Calculated properties

La-Pt-Al compound LaPt3Al2 (P6/mmm) by HSE06 hybrid DFT (remark: doubtful: it includes the strain energy of another functional's geometry) -> formation enthalpy -1.28 eV per atom
TaVN (P-3m1), on the lattice of TaNbN by DFT (PBEsol) -> bulk resistivity × MFP, c direction 13.71 10⁻¹⁶ Ω m²
ordered Cs0.5Rb0.5CaAs0.5Sb0.5 (P4mm) by r²SCAN+D4 -> lowest zone-center optical phonon frequency (negative if imaginary) 41.70 1/cm, mean clamped-ion dielectric constant 5.431, mean long-wavelength refractive index 2.331, birefringence n_∥ − n_⊥ relative to the optic axis -0.094
ordered In0.75Ga0.25As0.75Sb0.25 (Pm) by AM05 -> formation enthalpy -0.17 eV per atom
ordered Zr0.5Ti0.5C (P-3m1), cell parameters taken from ZrTiN2 by r2SCAN meta-GGA -> calculated E_g 0.00 eV
MgHg2Te3 (Cmc21) by r²SCAN+D4 -> cell volume per atom 34.5 Å^3/atom
alpha-germanium monosulfide, +4.5% shear, axes [010] and [100] by r²SCAN+rVV10 -> calculated E_g 1.27 eV [measured: unstrained GeS (orthorhombic layered, Pnma): band gap 1.69 eV (80 K, optical absorption)]
ordered Mg0.5Zn0.5PbSe2 (P-42m) by DFT (PBEsol) (remark: doubtful: the cell is unstable against strain in DFT) -> single-crystal elastic constant C11 44.99 GPa, single-crystal elastic constant C12 36.99 GPa, single-crystal elastic constant C13 40.33 GPa, single-crystal elastic constant C33 60.90 GPa, single-crystal elastic constant C44 -20.92 GPa